| Formula | Symmetry | Theory | Remark | Result | measured |
|---|---|---|---|---|---|
| BiO2 | C2/c, no. 15 | GW (G0W0@r²SCAN) | - | calculated minimum direct band gap 2.62 eV; quasi-particle pole strength at the valence band top 0.74; CBM quasiparticle weight Z 0.77; calculated band gap with SOC 2.52 eV; calculated Eg^dir (with SOC) 2.62 eV | optical gap = 2.0 eV (monoclinic, powder, UV-Vis diffuse reflectance), band gap = 2.0 eV (powder) |
| PaPr2Rb2Se6 | C2/m, no. 12 | HSE06 | 4f levels left out | calculated minimum direct band gap 2.03 eV | - |
| OsBa3N3 | P63/m, no. 176 | HSE06 | - | calculated minimum direct band gap 0.54 eV | - |
| C12H44N4O16P4 | P-1, no. 2 | r²SCAN+rVV10 | - | calculated minimum direct band gap 6.48 eV | - |